| compound | space group | system | lab value | functional | remark | result |
|---|---|---|---|---|---|---|
| trigonal Ba3HfZr2O9 | P-3m1 | - | - | DFT (PBEsol) | doubtful | hole effective mass (harmonic mean over directions) 1.225 m₀ |
| B19 WIr | - | (010) in-plane biaxial strain of -0.75% | unstrained WIr (Pmma): volume = 14.78 Å³/atom (diffraction) | DFT (PBEsol) | - | mean atomic volume 14.6 Å³ per atom |
| cubic CaPdAg4 | F-43m | (111) in-plane biaxial strain of +0.5% | - | hybrid DFT (HSE06) | - | mean atomic volume 19.8 Å³ per atom |
| 3R-NbS2 | - | (0001) in-plane biaxial strain of +0.5% | - | r2SCAN+D3(BJ) | - | mean atomic volume 19.6 Å³ per atom |
| VCr2S6 | P-31m | - | - | r2SCAN+rVV10 | - | density of electronic states g(E) within roughly 0.4 eV on either side of the Fermi level 0.476 states/eV per atom; spin polarization ratio near the Fermi energy 75.18 %; maximum phonon frequency at Γ (simulation cell) 344.7 1/cm; largest on-site spin moment 2.600 Bohr magnetons |
| monoclinic Mn3FeB4 | Pm | - | - | DFT (PBEsol) | - | polycrystalline longitudinal sound velocity 8.886 km s⁻¹; S-wave velocity of the polycrystalline material 5.221 km s⁻¹; θD from the mean sound velocity 861.2 K |
| tetragonal LaLuCu2O2Te2 | P4mm | - | - | DSH+SOC | - | theoretical lowest direct band-gap energy E_dir 2.246 eV |
| tetragonal Y2WMo | P4mm | - | - | r2SCAN-L | doubtful: it includes the strain energy of another functional's geometry | E_f 0.21 eV/atom |
| tetragonal Ru2Si3 | I4/mmm | - | - | PBEsol+SOC | - | net magnetization 0.13 μ_B/atom |
| tetragonal V3Mo2Rh | P4/mmm | at the lattice parameters of Ta3Mo2Rh | - | DFT (r2SCAN) | - | average nearest-neighbor distance 2.744 Å; average distance from the V site to its 14 nearest neighbors 2.958 Å |
| cubic V2WMo | Fm-3m | P = 1.5 GPa | - | LAK | - | mean atomic volume 14.8 Å³ per atom |
| orthorhombic MgTi2O4 | Cmcm | - | - | GFN1-xTB (tight binding) | - | theoretical electronic band gap 0.00 eV |